DFT results

Crystal & Space group & Case & experiment & Functional & Remark & Result \\
\hline
half-Heusler MgNiSb & - & - & - & GGA-PBEsol & - & incompressibility 93 GPa \\
δ′-niobium mononitride & P6$_3$/mmc, No. 194 & under biaxial strain of +2% in the (0001) plane, other dimensions fixed & unstrained NbN (cubic, Fm-3m): resistivity = 58 μΩ cm & GGA-PBEsol & - & room-temperature resistivity 16.8 μΩ-cm \\
2H-MoSSe & - & - & - & PET-MAD-S 1.6+D3(BJ) (machine-learned potential) & - & volume 19.1 A^3/atom \\
HfZr$_3$Al$_2$C$_2$ & P3m1, No. 156 & - & - & r²SCAN & - & formation energy from the elements -0.78 eV/atom \\
W2GeSi3 & P4mm & - & - & GGA-PBEsol & - & room-temperature resistivity 13.2 μΩ-cm \\
ZrVSi$_2$ & P4/mmm, No. 123 & - & - & GGA-PBE & - & electronic DOS in a window of about ±0.2 eV centered on the Fermi energy 0.784 states/eV per atom; mean Fermi velocity ⟨v$_F$⟩ 2.874 10⁵ m/s \\
WMo5Pt2 & P-4m2 & - & - & LDA+SOC & - & electronic DOS in a window of about ±0.2 eV centered on the Fermi energy 0.941 states/eV per atom \\
TlYTe$_2$ & R$\bar{3}$m, No. 166 & - & - & GGA-PBEsol & doubtful: the gap is so narrow that the bands may be inverted & orientationally averaged effective hole mass (harmonic average) 0.177 m_0 \\
YPt5 & P6/mmm & on the lattice of YCu5 & - & AM05 & - & electronic DOS in a window of about ±0.2 eV centered on the Fermi energy 0.613 states/eV per atom \\
MgTiSe$_3$ & R$\bar{3}$, No. 148 & - & - & GGA-PBEsol & doubtful: the gap is so narrow that the bands may be inverted & orientationally averaged effective hole mass (harmonic average) 0.274 m_0 \\
AlB2N2P & I-4m2 & +1.2% biaxial strain in the (001) plane & - & PET-MAD-S 1.6 (machine-learned potential) & - & strain energy E$_s$ 3.085 meV per atom; mean biaxial stress (tension positive) 4.322 GPa \\
CuAu-ordered GaAlAs2 & P-4m2 & -1.2% uniaxial strain along [001] & - & SevenNet-l3i5 (machine-learned potential) & - & strain energy E$_s$ 0.555 meV per atom; σ$_{uniaxial}$ (tensile > 0) -0.616 GPa \\
Pt$_2$Al$_3$ & P$\bar{3}$m1, No. 164 & pressurized to 20 GPa & - & GGA-PBEsol & - & electronic DOS in a window of about ±0.2 eV centered on the Fermi energy 0.164 states/eV per atom; unscreened plasma energy averaged over polarisation directions 5.698 eV; Drude plasma frequency for light polarized in the basal plane 6.215 eV; free-carrier plasma energy in the c direction 4.489 eV; ρ$_{0λ}$ averaged over transport directions 16.05 10⁻¹⁶ Ω m²; ρ$_{0λ}$ within the basal plane 13.46 10⁻¹⁶ Ω m² \\
AlB2-type TiB2 & P6/mmm & -1.5% biaxial strain in the (0001) plane & unstrained TiB2 (P6/mmm): band gap = 0 eV (a metal, no gap) & GGA-PBE & - & calculated band-gap energy 0.00 eV \\
aluminium nitride (AlN) & - & under biaxial strain of +4.5% in the (0001) plane, other dimensions fixed & unstrained AlN (P63mc): band gap = 6.02 eV & GW (G₀W₀@PBE) & - & calculated band-gap energy 4.72 eV \\
Au$_2$PdIn & P3m1, No. 156 & - & - & GGA-PBEsol & doubtful & mean Fermi velocity ⟨v$_F$⟩ 7.764 10⁵ m/s \\
B3 aluminium phosphide & - & uniaxial [111] strain of -1% & unstrained AlP (F-43m): band gap = 2.45 eV (300 K, indirect) & GW (G₀W₀@PBE) & - & calculated band-gap energy 2.26 eV \\
defect chalcopyrite HgAl$_2$Se$_4$ & - & - & - & LDA & - & formation energy from the elements -0.69 eV/atom \\
calcite-type zinc(II) carbonate & - & - & - & GGA-PBEsol & - & orientationally averaged effective hole mass (harmonic average) 1.660 m_0; shear modulus (VRH average) 55.32 GPa; VRH-averaged elastic modulus E 145.5 GPa; elastic tensor component C$_{11}$ 258.1 GPa; elastic tensor component C$_{12}$ 116.7 GPa \\
PtSnO$_2$ & R$\bar{3}$m, No. 166 & - & - & GGA-PBEsol & - & calculated band-gap energy 0.00 eV \\
magnesite (magnesium carbonate) & R$\bar{3}$c, No. 167 & (0001) biaxial strain, ε = -0.5% & - & GGA-PBEsol & - & average electron effective mass 1.18 m_0 \\
gallium(III) arsenide (GaAs) & - & pressurized to 0.5 GPa & GaAs (F-43m) at ambient pressure: band gap = 1.42 eV (300 K, bulk) & r²SCAN & - & calculated direct gap E$_g$,dir 1.015 eV \\
caesium silver antimony chloride double perovskite & Fm$\bar{3}$m, No. 225 & pressurized to 4 GPa & - & PW91 & - & orientationally averaged effective hole mass (harmonic average) 0.339 m_0 \\
CsCl-type CaTl & - & - & volume = 28.47 Å³/atom (diffraction) & GGA-PBEsol & - & volume 27.7 A^3/atom \\
B1 sodium fluoride & - & - & volume = 12.44 Å³/atom (303 K, diffraction) & LDA & - & volume 11.2 A^3/atom \\
D022 titanium trialuminide & I4/mmm, No. 139 & under biaxial strain of +1.5% in the (001) plane, other dimensions fixed & - & SevenNet-l3i5 (machine-learned potential) & - & frequency of the lowest Γ-point optical mode (negative values denote imaginary frequencies) 166.4 1/cm \\
β-Sn & I41/amd & at 4 GPa & Sn (I41/amd) at ambient pressure: volume = 27.05 Å³/atom (diffraction) & r²SCAN & - & volume 25.9 A^3/atom \\
CaRu$_2$P$_2$ & I4/mmm, No. 139 & - & - & PET-OMAD-S (machine-learned potential) & - & incompressibility 113 GPa \\
perovskite potassium magnesium trifluoride & - & - & - & r²SCAN+D3(BJ) & - & formation energy from the elements -3.61 eV/atom \\
B$_2$PSb & R3m, No. 160 & (0001) biaxial strain, ε = +2% & - & revPBE+D3(BJ)+SOC & - & calculated direct gap E$_g$,dir 1.236 eV \\
InGaN$_2$ & R3m, No. 160 & - & In0.5Ga0.5N (alloy, wurtzite, P63mc): band gap = 1.75 eV (film, 295 K, optical absorption) & HSE06@PBE & - & calculated direct gap E$_g$,dir 1.207 eV \\
ZrGeC2 & P3m1 & - & - & GGA-PBEsol & doubtful & orientationally averaged effective hole mass (harmonic average) 0.845 m_0 \\